DFT results

β-KP2SbSe6 [P21], neutral v_Se center (site 3 of 6), calculated in a cell of 40 atoms by CAM-B3LYP => calculated widest gap in the density of states around EF 4.617 eV, calculated energy gap between occupied and unoccupied states 4.617 eV
antifluorite dimagnesium silicide, Zr_Mg center, on 1 of 32 sublattice sites by DFT-PBEsol => calculated widest gap in the density of states around EF 0.336 eV, calculated energy gap between occupied and unoccupied states 0.000 eV; vs observed: undoped Mg2Si (antifluorite, Fm-3m): band gap 0.77 eV (0 K, indirect)
chalcopyrite copper aluminum selenide, Te_Al center, doped with 10% tellurium by DFT-HSE06 (remark: doubtful) => calculated widest gap in the density of states around EF 0.909 eV; vs observed: undoped CuAlSe2 (I-42d): band gap 2.7 eV
ordered In0.75Al0.25P0.75As0.25 [Cm] by DFT (LDA) => calculated widest gap in the density of states around EF 0.622 eV, calculated energy gap between occupied and unoccupied states 0.622 eV
HfSnO4 [Pmmm], neutral v_O center (next to 1 Hf and 2 Sn), calculated in a cell of 24 atoms by optB86b-vdW => calculated widest gap in the density of states around EF 0.805 eV, calculated energy gap between occupied and unoccupied states 0.805 eV
Zn3MoN4 [Pmn21], Hg substituting for Zn (site 2 of 2), 1 in 12 by r²SCAN0 => calculated widest gap in the density of states around EF 4.069 eV, calculated energy gap between occupied and unoccupied states 4.069 eV
PtTe2 (platinum ditelluride), 2D form by DFT-HSE06 => calculated widest gap in the density of states around EF 1.144 eV, calculated energy gap between occupied and unoccupied states 1.144 eV
FeVO4 (iron(III) vanadate) [Imma] by HISS => calculated widest gap in the density of states around EF 3.660 eV, calculated energy gap between occupied and unoccupied states 3.660 eV, maximum local spin moment 4.242 Bohr magnetons; vs observed: FeVO4 (P-1): ordered moment 4.51 μB (for Fe, the largest of three sites, along the ellipse's major axis, at 2 K, by neutron diffraction); FeVO4 (phase I, P-1): band gap 2.1 eV
K2CuIrH6 [P-3m1] by DFT-HSE06 => calculated widest gap in the density of states around EF 3.153 eV, calculated energy gap between occupied and unoccupied states 3.153 eV
ordered Cd0.375Hg0.375Zn0.25Se [Cmm2] by DFT-HSE06 => calculated widest gap in the density of states around EF 0.993 eV, calculated energy gap between occupied and unoccupied states 0.993 eV
ZrSiO4 [I41/amd] by rSCAN => calculated widest gap in the density of states around EF 5.243 eV, calculated energy gap between occupied and unoccupied states 5.243 eV; vs observed: band gap 6.5 eV (body-centred tetragonal, approximate)
MoI3 (molybdenum(III) iodide) [Pmmn], Te_I center (site 2 of 4), on 1 of 24 sublattice sites by DFT-HSE06 => calculated widest gap in the density of states around EF 1.211 eV, calculated energy gap between occupied and unoccupied states 1.211 eV, total magnetic moment per cell 1 Bohr magnetons
Ba2AlNbO6 (barium aluminum niobate) [P4/mmm] by WC => calculated widest gap in the density of states around EF 0.316 eV, calculated energy gap between occupied and unoccupied states 0.316 eV
Cu2ZnSnS4 [I-42m] by r²SCAN+D3(BJ)-ATM+SOC => calculated widest gap in the density of states around EF 0.382 eV, calculated energy gap between occupied and unoccupied states 0.382 eV
SrZnSbF [P4/nmm] by DFT-HSE06 => calculated widest gap in the density of states around EF 0.579 eV, calculated energy gap between occupied and unoccupied states 0.579 eV
MgZrNb2O8 [P2] by B3PW91 => calculated widest gap in the density of states around EF 5.253 eV, calculated energy gap between occupied and unoccupied states 5.253 eV